With M06, we obtain for β-acetonitrile (C2H3N) (+4.5% uniaxial strain along [010], other dimensions held) a calculated lowest direct bandgap of 9.250 eV.
In the lab, C28H20F4N6 (P21/m) at ambient pressure shows a volume of 10.41 Å³/atom (300 K, diffraction). With HSE06+D3(BJ), we obtain for C28H20F4N6 (P21/m) (at 3 GPa) a V/N of 9 Å³ per atom.
With LAK, we obtain for strontium molybdate (No. 141) a me* of 1.18 mₑ.
Measurements on SbCl5 (P63/mmc) at ambient pressure find a volume of 32.43 Å³/atom (diffraction). With rev-vdW-DF2, we obtain for antimony pentachloride (No. 194) (at 1.5 GPa) a V/N of 28 Å³ per atom.
Calculations on Co7 K4 O16 (No. 4) with vdW-DF2 yield a maximum local spin moment of 2.508 Bohr magnetons.
Calculations on C3 Cs1 Mn1 N3 (No. 225) (-1.5% uniaxial strain along [111]) with GGA-PBEsol yield a V/N of 15 Å³ per atom.
Calculations on carbon dioxide phase III (at 4 GPa) with rVV10 yield an orientationally averaged effective hole mass (harmonic average) of 2.188 mₑ.
With SevenNet-0 (machine-learned potential), we obtain for Cu1 In5 S4 Se4 (No. 111) a Voigt–Reuss–Hill shear modulus of 14.33 GPa, a Hill-averaged Young's modulus of 37.08 GPa, an elastic stiffness coefficient c11 of 42.29 GPa, an elastic stiffness coefficient c12 of 26.26 GPa, an elastic stiffness coefficient c13 of 23.06 GPa and an elastic stiffness coefficient c33 of 40.70 GPa.
With CAM-B3LYP, we obtain for O2 S1 Se1 Te2 (No. 6) (+2% biaxial strain in the (001) plane, other dimensions held) a calculated bandgap energy of 4.8 eV.
Calculations on BaZn2P2 (P-3m1) with HSE yield a calculated bandgap energy of 1.2 eV.
Calculations on BaCaPd2Si2 (P4mm) with MACE-MPA-0 (machine-learned potential) yield a compression modulus of 33 GPa.
With r2SCAN0, we obtain for Ba1 Cu1 P1 Se4 (No. 82) a calculated lowest direct bandgap of 3.459 eV.
With PET-MAD-S 1.6 (machine-learned potential), we obtain for TaAsP (P2/c) (-0.8% uniaxial strain along [010]) a strain energy per atom of 0.531 meV/atom and a uniaxial tensile stress (negative in compression) of -1.257 GPa.
With r²SCAN, we obtain for Cd2 S3 Te1 Zn2 (No. 160) a unit-cell parameter a of 4.076 angstrom, a c of 40.86 angstrom, a mass per unit volume of 4.908 g/cm3 and a mean distance to the closest neighbouring atom of 2.441 angstrom.
With HSE12, we obtain for CoNi (Pmma) (at 20 GPa) a calculated bandgap energy of 0.0 eV.
Calculations on Nb10Sn7 (P-31m) with TM yield an average DOS within approximately ±0.4 eV of the Fermi level of 0.642 states/eV per atom.